Calculated properties

Q: What does DFT (r2SCAN) give for CdGa2O2 (C2/m)?
A: The volume per atom is 16 A^3/atom.

Task: estimate the DFT (r2SCAN) result for Ba2CrRuO6 (Fm-3m).
Answer: volume per atom 13 A^3/atom

Q: What does r2SCAN+U+rVV10 give for CoSnO4 (P2/c)?
A: The volume per atom is 10 A^3/atom.

Q: What does r2SCAN+rVV10 give for Zn3SiAs4 (Pmna)?
A: The volume per atom is 21 A^3/atom.

Task: estimate the DFT (r2SCAN) result for Zr2AgSi (I4/mcm).
Answer: volume per atom 19 A^3/atom

Q: What does DFT (r2SCAN) give for Ca3Ag4Si3 (Pmc21)?
A: The volume per atom is 22 A^3/atom.

Q: What does DFT (r2SCAN) give for ZnTa2N4 (P63mc)?
A: The volume per atom is 12 A^3/atom.

Task: estimate the r2SCAN+rVV10 result for Nb2SiO5 (C2/m).
Answer: volume per atom 11 A^3/atom

Task: estimate the r2SCAN+rVV10 result for FeRuP3 (C2/m).
Answer: volume per atom 13 A^3/atom

When Pb3(PO4)2 (C2/c) is measured, the volume is 15.05 Å³/atom (diffraction).
Q: What does r2SCANh give for lead phosphate (C2/c)?
A: The volume per atom is 16 A^3/atom.

Q: What does r2SCAN+rVV10 give for Al5As4P (I-4)?
A: The volume per atom is 22 A^3/atom.

Task: estimate the DFT (r2SCAN) result for MgCu2Ag (P3m1).
Answer: volume per atom 15 A^3/atom